DFT results

ScIrSi3 (I4mm), on the lattice of YIrSi3 / DFT (PBEsol) / lowest zone-centre optic mode frequency (negative when imaginary) 68.69 cm-1
InAl2P3 (Imm2), +2.4% equibiaxial strain in (001), other strain components zero / DFT (r2SCAN) / strain energy E_s 14.05 meV per atom / average in-plane stress (tensile positive) 4.070 GPa
SnS2 (Pnnm) / hybrid DFT (HSE06) / calculated direct band gap 1.024 eV [measured: SnS2 (P-3m1): smallest direct gap = 2.88 eV (optical measurement)]
chlorine azide (N3Cl) (Cmc21), pressurized to 2 GPa / rVV10 (remark: without LO-TO splitting) / maximum zone-center phonon frequency (no LO-TO splitting) 2080 cm-1
BeCd5Se2Te4 (P3m1) / DFT (r2SCAN) / directional harmonic mean hole mass ⟨1/m_h*⟩⁻¹ 0.307 m_0
L12 TiZn3 (Pm-3m) / PET-OMAD-S (machine-learned potential) / arithmetic mean of the Voigt and Reuss shear moduli 49.04 GPa / E_Hill 125.0 GPa / elastic stiffness constant C11 126.3 GPa / elastic stiffness constant C12 75.54 GPa / elastic stiffness constant C44 76.04 GPa / max. Γ phonon freq. (computed cell) 252.3 cm-1
ordered BiTeSe0.5S0.5 (P-1) / DFT (PBEsol) / theoretical density 7.223 g/cc / nearest-neighbor distance averaged over all atoms 2.739 Å / unit-cell parameter a 6.809 Å / lattice constant b 7.527 Å / c 7.884 Å / mean first-shell distance at the Bi site 2.963 Å
Mg2Pb2SnS5 (R3m), pressurized to 1 GPa / SOGGA / volume 21.4 Å^3/atom
HfTaNi2Ge4 (P4mm) / PET-OMat-S (machine-learned potential) / bulk modulus B_0 144 GPa
TaIrCoNi (I-4m2) / DFT (PBEsol) (remark: without LO-TO splitting) / maximum zone-center phonon frequency (no LO-TO splitting) 204 cm-1
NbNi2Sn (Fm-3m) / DFT (PBEsol) / formation energy from the elements -0.24 eV atom⁻¹
indium monoselenide (InSe) (I4/mmm) / DFT (PBEsol) / density of states within about 0.2 eV of the Fermi energy 0.281 states/eV per atom / mean magnitude of the group velocity on the Fermi surface 3.845 10⁵ m/s
TiRuPdGa (I-4m2) / DFT (PBEsol) / formation energy from the elements -0.66 eV atom⁻¹
CsRb2InBr4 (P2/m), uniaxial strain ε = +1.2% along [010] / DFT (r2SCAN) / unit-cell parameter a 8.472 Å / lattice constant b 4.980 Å / c 8.509 Å / theoretical density 3.630 g/cc / nearest-neighbor distance averaged over all atoms 3.440 Å / distance from rubidium to the closest atom in its first coordination shell 3.400 Å
PbSb2SnO6 (R3) / MACE-MPA-0+D3(BJ) (machine-learned potential) / volume 18.7 Å^3/atom
Al5Ge (Cmmm) / DFT (PBEsol) / volume 16.5 Å^3/atom
TiAuIn (F-43m), +3% biaxial strain in the (001) plane / WC / strain energy E_s 16.00 meV per atom / average in-plane stress (tensile positive) 4.147 GPa
Sn5C (P-6m2) / DFT (r2SCAN) / theoretical density 5.869 g/cc / nearest-neighbor distance averaged over all atoms 2.531 Å / unit-cell parameter a 4.268 Å / c 21.73 Å / mean first-shell distance at the Sn site 2.697 Å
HfTiMoPd (F-43m) / hybrid DFT (HSE06) / bulk modulus B_0 176 GPa
ordered LuZnAl2Si0.5Ge0.5 (Amm2) / DFT (PBEsol) / density of states within about 0.2 eV of the Fermi energy 0.478 states/eV per atom
In3Al2N2P3 (R3m), +2.4% axial strain along [1-100] at fixed cross-section / DFT (PBEsol) (remark: without LO-TO splitting) / maximum zone-center phonon frequency (no LO-TO splitting) 673 cm-1
Sr2ZnGa3Al4 (P-4m2) / PET-OMAD-S (machine-learned potential) / volume 20.5 Å^3/atom
ordered HgTeSe1.5S0.5 (Cm), under biaxial strain of -1.5% in the (001) plane / EV93 / calculated direct band gap 0.866 eV
Cs2AuBr (P4/mmm) / hybrid DFT (HSE06) / theoretical density 5.373 g/cc / nearest-neighbor distance averaged over all atoms 3.778 Å / unit-cell parameter a 4.364 Å / c 8.807 Å / average nearest-neighbor distance at the 8-coordinate Br site 3.766 Å